DFT (r2SCAN) gives A15 V3Sn (Pm-3n) (remark: without LO-TO splitting) a highest zone-center phonon frequency of 262 cm-1.

DFT-PBEsol predicts that tetragonal Zn$_{2}$AuCaSi (I4mm) (remark: without LO-TO splitting) has a highest zone-center phonon frequency of 342 cm-1.

PET-MAD-S 1.6 (machine-learned potential) gives SiS2 (Pnnm) (remark: without LO-TO splitting) a highest zone-center phonon frequency of 543 cm-1. As measured, SiS2 (bulk chain structure of edge-sharing tetrahedra, Ibam) has a highest zone-centre phonon of 630 cm⁻¹ (Raman).

vdW-DF2 gives tetragonal AlIn$_{2}$Lu (P4/mmm) (remark: without LO-TO splitting) a highest zone-center phonon frequency of 158 cm-1.

DFT-PBEsol predicts that trigonal Al$_{3}$InAs$_{4}$ (P3m1) (remark: without LO-TO splitting) has a highest zone-center phonon frequency of 368 cm-1.

PET-OMat-S (machine-learned potential) gives Cd2PbS2Te (P3m1) (on the lattice of Cd2HgS2Te) (remark: without LO-TO splitting) a highest zone-center phonon frequency of 295 cm-1.

HSE12s gives cubic perovskite BaMoO3 (Pm-3m) (+1% uniaxial strain along [001]) (remark: without LO-TO splitting) a highest zone-center phonon frequency of 563 cm-1.

MACE-MPA-0 (machine-learned potential) gives rhombohedral TaLaBa$_{2}$O$_{6}$ (R-3) ((10-10) in-plane biaxial strain of -2.4%) (remark: without LO-TO splitting) a highest zone-center phonon frequency of 756 cm-1.

DFT (r2SCAN) gives Cu3Sn4 (C2/m) (+3.38% shear strain between [100] and [010]) (remark: without LO-TO splitting) a highest zone-center phonon frequency of 185 cm-1.

SevenNet-0 (machine-learned potential) gives Ga4PNSb2 (Pmm2) (remark: doubtful: it relaxed to a cell whose proportions differ from the given one's by over 8%; without LO-TO splitting) a highest zone-center phonon frequency of 330 cm-1.

DFT (r2SCAN) gives monoclinic Zn$_{3}$AsCl$_{2}$I (Pm) (lattice fixed to that of Zn$_{3}$PCl$_{2}$I) (remark: without LO-TO splitting) a highest zone-center phonon frequency of 303 cm-1.

PET-MAD-S 1.6 (machine-learned potential) predicts that cubic AlLa$_{3}$O (Pm-3m) (+3.38% [110]/[001] shear strain) (remark: without LO-TO splitting) has a highest zone-center phonon frequency of 323 cm-1.

DFT-PBEsol gives K2Li2SnTe4 (Fmm2) (+1.2% biaxial strain in the (001) plane) (remark: without LO-TO splitting) a highest zone-center phonon frequency of 364 cm-1.

DFT (LDA) predicts that orthorhombic Bi$_{2}$Sc$_{3}$S (Immm) (remark: without LO-TO splitting) has a highest zone-center phonon frequency of 307 cm-1.

hybrid DFT (HSE06) gives tetragonal PdMn$_{2}$Hf$_{3}$ (P4/mmm) (remark: without LO-TO splitting) a highest zone-center phonon frequency of 274 cm-1.

DFT-PBEsol predicts that monoclinic Sn$_{3}$InLu$_{2}$O$_{6}$ (C2/m) (remark: without LO-TO splitting) has a highest zone-center phonon frequency of 549 cm-1.

HSE06+D3 gives ZrS2 (P63mc) (-1.5% biaxial strain in the (0001) plane) (remark: without LO-TO splitting) a highest zone-center phonon frequency of 374 cm-1. Experiment gives unstrained ZrS2 (P-3m1) a highest zone-centre phonon of 335 cm⁻¹ (Raman at room temperature).

DFT (r2SCAN) gives tetragonal ZrSc$_{2}$CdO (P4/mmm) (remark: without LO-TO splitting) a highest zone-center phonon frequency of 480 cm-1.

DFT-PBEsol gives MoSi2-type Ti2Zn (I4/mmm) (remark: without LO-TO splitting) a highest zone-center phonon frequency of 281 cm-1.

r2SCAN+D3(BJ) predicts that rhombohedral ZrRb$_{2}$Cl$_{6}$ (R-3) (under biaxial strain of +3.6% in the (11-20) plane, other dimensions fixed) (remark: doubtful: a control may not isolate what it is meant to, or may not be quite as described; without LO-TO splitting) has a highest zone-center phonon frequency of 324 cm-1.

HSE03 gives Fr2AgGaF6 (Fm-3m) (+0.75% biaxial strain in the (111) plane) (remark: without LO-TO splitting) a highest zone-center phonon frequency of 494 cm-1.

GFN1-xTB (tight binding) predicts that hexagonal close-packed Ru (under uniaxial strain of +1% in the [1-100] direction) (remark: without LO-TO splitting) has a highest zone-center phonon frequency of 196 cm-1.

DFT-PBEsol gives orthorhombic MoWSiGe$_{3}$ (Amm2) (remark: without LO-TO splitting) a highest zone-center phonon frequency of 343 cm-1.

PET-MAD-S 1.6 (machine-learned potential) predicts that orthorhombic HgCdMgS$_{3}$ (Imm2) (remark: without LO-TO splitting) has a highest zone-center phonon frequency of 350 cm-1.

hybrid DFT (HSE06) gives KRhF6 (R-3) (at 10 GPa) (remark: without LO-TO splitting) a highest zone-center phonon frequency of 689 cm-1.

DFT-PBEsol gives tetragonal Li$_{2}$MgSiSe$_{4}$ (I-42m) (remark: without LO-TO splitting) a highest zone-center phonon frequency of 441 cm-1.

SevenNet-0 (machine-learned potential) gives monoclinic Ga$_{5}$P$_{2}$As$_{3}$ (C2) (lattice fixed to that of In$_{5}$P$_{2}$As$_{3}$) (remark: without LO-TO splitting) a highest zone-center phonon frequency of 254 cm-1.

rVV10 gives orthorhombic Zn$_{2}$CdMgO$_{4}$ (Pmm2) (remark: without LO-TO splitting) a highest zone-center phonon frequency of 535 cm-1.

PBE0 gives tetragonal CuBaF$_{4}$ (P4/mbm) (remark: without LO-TO splitting) a highest zone-center phonon frequency of 488 cm-1.

rVV10 gives BaBi2Se4 (R-3m) (on the lattice of BaBi2S4) (remark: without LO-TO splitting) a highest zone-center phonon frequency of 189 cm-1.

r2SCAN+D3(BJ) predicts that O (Cmme) (remark: without LO-TO splitting) has a highest zone-center phonon frequency of 1608 cm-1.

DFT-PBEsol gives orthorhombic PdO$_{2}$F (C222$_{1}$) (lattice fixed to that of NiO$_{2}$F) (remark: without LO-TO splitting) a highest zone-center phonon frequency of 1032 cm-1.